At the DFT (LDA) level, PtCo2FeN in #123 shows a magnetic moment of 1.1 μB per atom.
At the MS-B86bl level, CoNi2Ge in P4/mmm shows a magnetic moment of 0.3 μB per atom.
At the PBEsol+SOC level, Ni2MnMo in #139 shows a magnetic moment of 0.5 μB per atom.
According to DFT (r2SCAN), NiCo5Ir in #65 ((100) in-plane biaxial strain of +3%, no out-of-plane cell relaxation) has a magnetic moment of 1.6 μB per atom.
According to DFT (PBEsol), Chevrel-phase Mo6US8 has a magnetic moment of 0.1 μB per atom.
When unstrained Cu2USi2 (I4/mmm) is measured, the saturation moment per atom is 0.35 μB (single crystal, 2 K, magnetisation). According to hybrid DFT (HSE06), Cu2USi2 in #129 ((100) plane strained biaxially by +2%) has a magnetic moment of 0.4 μB per atom.
When unstrained GaMnGe (Cu2Sb type, P4/nmm) is measured, the saturation moment per atom is 0.553 μB. According to DFT (r2SCAN), GaMnGe in #129 ((001) plane strained biaxially by -2%) has a magnetic moment of 0.8 μB per atom.
At the r²SCAN+D3(BJ) level, Sn3V2S6Se4 in #156 (+3% axial strain in the [11-20] direction) shows a magnetic moment of 0.1 μB per atom.